HfFeIr2 [P4/mmm] was studied in PBEsol, where its lowest optical phonon at the zone centre (negative if imaginary) equals 126.5 cm⁻¹.
Within PBEsol+DMFT, G-phase MnAl<sub>12</sub> is found to have a largest lasting moment of a d shell in the paramagnet of 0.208 μB, a largest instantaneous moment of a d shell of 1.948 μB and a mass enhancement of the quasiparticles of 1.087.
tetragonal W<sub>5</sub>Mo<sub>4</sub> [I4/mmm] (+4.5% [110] uniaxial strain) was studied in EAM (force field), where its volume equals 16 Å³/atom.
Within PBEsol, orthorhombic Cu<sub>3</sub>AuMg<sub>6</sub> [Amm2] is found to have a volume of 17 Å³/atom.
orthorhombic POCl<sub>3</sub> [Pmn2<sub>1</sub>] (under an applied pressure of 1.5 GPa) was studied in MACE-MPA-0+D3(BJ) (machine-learned potential) (remark: doubtful: it relaxed to a cell whose proportions differ from the given one's by over 8%), where its volume equals 25 Å³/atom.
Within PET-OMat-S (machine-learned potential), tetragonal Zr<sub>3</sub>As [I-4] is found to have a lowest optical phonon at the zone centre (negative if imaginary) of 83.43 cm⁻¹.
Within LDA, orthorhombic Zr<sub>2</sub>Co<sub>2</sub>Li [Immm] (-3% [010] uniaxial strain) is found to have an energy relative to the unstrained cell of 7.082 meV/atom and a uniaxial stress, positive in tension of -4.848 GPa.
monoclinic C<sub>7</sub>H<sub>6</sub>N<sub>2</sub> [P2<sub>1</sub>] was studied in r2SCAN+D3(BJ), where its formation energy equals 0.0 eV/atom.
Within HSE06, hexagonal Hf<sub>4</sub>AlC<sub>2</sub>Se [P-6m2] is found to have a theoretical band gap of 0.0 eV.
cubic gadolinium orthogallate [Pm-3m] (in the unit cell of LaGaO<sub>3</sub>) was studied in LDA, where its largest spin moment on one atom equals 6.873 μB.
Within r2SCAN, tetragonal UFeGa<sub>5</sub> [P4/mmm] (uniaxially strained by +3% along [110], zero transverse strain) (remark: doubtful) is found to have a net magnetic moment of 0.2 μB/atom.
cubic mercurous fluoride [Fm-3m] was studied in RPA@r2SCAN, where its formation energy equals -0.7 eV/atom. Experiment gives Hg2F2 (I4/mmm) a formation enthalpy of -485 kJ/mol (298 K).
orthorhombic MoCo<sub>5</sub>PtAl [Amm2] was studied in PBEsol, where its net magnetic moment equals 0.4 μB/atom.
Within HSE06, tetragonal lithium aluminum selenide [I-42d] (-2.4% [100] uniaxial strain) is found to have a theoretical band gap of 4.0 eV. Experimentally, unstrained LiAlSe2 (Pna21) has a band gap of 3.6 eV (powder, optical band gap).
Within HSE06, monoclinic MoZrVTe<sub>6</sub> [Cm] is found to have a theoretical band gap of 0.0 eV.
Cr2Rh3 [I4/mmm] was studied in OFR2, where its theoretical band gap equals 0.0 eV.
Within PBEsol, purple plague (AuAl<sub>2</sub>) (+1% (111) biaxial strain) is found to have a density of states within about 0.2 eV of the Fermi level of 0.307 states/eV per atom, a mean Fermi velocity of 10.77 10⁵ m/s, an energy relative to the unstrained cell of 1.685 meV/atom and a mean in-plane stress, positive in tension of 1.733 GPa.
monoclinic Ba<sub>3</sub>Sr<sub>3</sub>Ir<sub>3</sub>Al<sub>2</sub>Ga [Cm] (-0.8% [010] uniaxial strain) was studied in HSE06, where its theoretical band gap equals 0.0 eV.
monoclinic Sc<sub>2</sub>Hf<sub>2</sub>Pd<sub>9</sub>Pt<sub>3</sub> [C2/m] was studied in WC, where its density of states within about 0.4 eV of the Fermi level equals 0.483 states/eV per atom.
rock-salt beryllium oxide was studied in revTPSS, where its mean electron effective mass equals 0.57 m_e.
rhombohedral RbKSrCr<sub>2</sub>O<sub>8</sub> [R3m] (+3% (0001) biaxial strain) was studied in HLE16 (remark: doubtful), where its mean electron effective mass equals 5.42 m_e.
orthorhombic mercuric chloride [Pnma] was studied in RS-DDH, where its theoretical band gap equals 5.4 eV. As measured, it has an optical gap of 4.45 eV (300 K, optical absorption edge).
Nb3Au [Pm-3n] was studied in MN15-L, where its density of states within about 0.2 eV of the Fermi level equals 1.372 states/eV per atom.
Within PBEsol, rhombohedral Al<sub>6</sub>BAs<sub>7</sub> [R3m] ((0001)-plane biaxial strain: +2.25%, cell clamped out of plane) is found to have an energy relative to the unstrained cell of 11.68 meV/atom and a mean in-plane stress, positive in tension of 3.672 GPa.